| Crystal | Symmetry | Method | Remark | net magnetization [μ_B/atom] | lab value |
|---|---|---|---|---|---|
| Ti16Fe15Bi | Fm-3m, #225 | DFT (r2SCAN) | - | 0.30 | - |
| Zr4BN3 | Cmcm | DFT (r2SCAN) | - | 0.00 | - |
| K2NaFeO3 | P-1 | DFT (r2SCAN) | - | 0.00 | - |
| Cu2InO4 | I41/a, #88 | r2SCAN+U | - | 0.00 | - |
| SnTe | Pnma, #62 | rev-vdW-DF2 | - | 0.00 | - |
| Pd7InGe2 | I4/mmm, #139 | DFT (r2SCAN) | - | 0.00 | - |
| ZnMnTe2 | R3m, #160 | r2SCAN+rVV10 | - | 0.00 | - |
| MnNi6Al | P4/mmm | DFT (r2SCAN) | - | 0.81 | Mn0.5Al0.5Ni3 (alloy, Pm-3m): saturation moment per atom 0.465 μB (Spontaneous magnetisation extrapolated to 0 K) |
| Ca4Cu3Si | Pmm2, #25 | DFT (r2SCAN) | - | 0.00 | - |
| BaMgF4 | Cmc21, #36 | hybrid DFT (HSE06) | - | 0.00 | - |
| YIr2Si2 | I4/mmm, #139 | DFT (r2SCAN) | - | 0.00 | - |
| ZrVSn | I4/mmm | DFT (r2SCAN) | - | 0.00 | - |
| Fe3Al2Ge | P63/mmc | DFT (r2SCAN) | - | 0.00 | - |
| LiPdTe | F-43m, #216 | DFT (r2SCAN) | - | 0.00 | - |
| InAl31Sb16P16 | C2, #5 | HSEsol | - | 0.00 | - |
| Sr8Mn3N8 | C2/m, #12 | r2SCAN+U | the magnetic order is undecided | 0.05 | - |